* Ga2AlN3 (space group I-4m2, No. 119): PBE volume 11.7 Å³/atom
* PbSiGe6 (space group Amm2, No. 38), ε_[010] = -1.6%, uniaxial: PBEsol volume 24.9 Å³/atom
* FeAl (space group Pm-3m), -0.8% biaxial strain in the (001) plane: LDA volume 11.0 Å³/atom; vs lab value: unstrained FeAl (Pm-3m): volume = 12.32 Å³/atom (diffraction)
* La3TlC (space group Pm-3m): PBE volume 29.3 Å³/atom
* ordered Zr0.25Ti0.75O2 (space group Cmmm, No. 65): PET-OMat-S (machine-learned potential) volume 11.3 Å³/atom
* Pb2ZrSnO6 (space group R3m, No. 160), ε_[0001] = -1.5%, uniaxial: PBE volume 14.6 Å³/atom
* Tl5Sb4Bi (space group I-4m2, No. 119): PBE volume 40.0 Å³/atom
* ordered Sc0.125In0.875N (space group C2/m, No. 12), ε_[001] = -1%, uniaxial: GFN1-xTB (tight binding) volume 11.4 Å³/atom
* MgBi2SnO6 (space group R3): MACE-MPA-0 (machine-learned potential) volume 13.8 Å³/atom
* MgLa2ZrO6 (space group P21/c), +1.5% uniaxial strain along [100]: PBEsol volume 13.1 Å³/atom
* LiBiO2 (space group R-3m, No. 166): SevenNet-l3i5 (machine-learned potential) volume 13.8 Å³/atom; vs lab value: LiBiO2 (Ibam): volume = 14.51 Å³/atom (diffraction)
* B1 lithium chloride, +1.6% (110) biaxial strain: PBE volume 17.4 Å³/atom; vs lab value: unstrained LiCl (Fm-3m): volume = 17.00 Å³/atom (diffraction)
* H2SeO3 (space group P1, No. 1), external pressure of 6 GPa: PBEsol+D3(BJ) volume 8.5 Å³/atom
* Re3MoO12 (space group P4/mmm, No. 123): PET-MAD-S 1.6 (machine-learned potential) volume 13.2 Å³/atom
* KLaZrTiO6 (space group P2/m, No. 10): MACE-MPA-0 (machine-learned potential) volume 13.3 Å³/atom
* Pb3Hg3S2Se4 (space group P4mm, No. 99): PBE volume 26.4 Å³/atom
* zinc-blende GaP (space group F-43m): RPBE+D3 volume 21.1 Å³/atom; vs lab value: volume = 20.24 Å³/atom (diffraction)
* GaAl2N3 (space group Cm, No. 8), Cm-type order, 39% pairs of dissimilar atoms: PBE volume 11.0 Å³/atom
* cubic strontium tin oxide (space group Pm-3m, No. 221), external pressure of 4 GPa: vdW-DF volume 14.2 Å³/atom; vs lab value: SrSnO3 (Pnma) at ambient pressure: volume = 13.13 Å³/atom (diffraction)
* r-TiAl2, external pressure of 4 GPa: PBE volume 15.4 Å³/atom; vs lab value: TiAl2 (Cmmm) at ambient pressure: volume = 16.09 Å³/atom (diffraction)
* skutterudite CoAs3 (space group Im-3): r²SCAN volume 17.2 Å³/atom; vs lab value: volume = 17.20 Å³/atom (diffraction)
* K2AuCl3 (space group P-3m1, No. 164): PBEsol volume 26.1 Å³/atom
* Zn3Sb2O8 (space group P2_1/c, No. 14): MACE-MPA-0 (machine-learned potential) volume 14.2 Å³/atom
* KNbO3 (space group P4mm): r²SCAN volume 13.0 Å³/atom; vs lab value: volume = 12.98 Å³/atom (diffraction)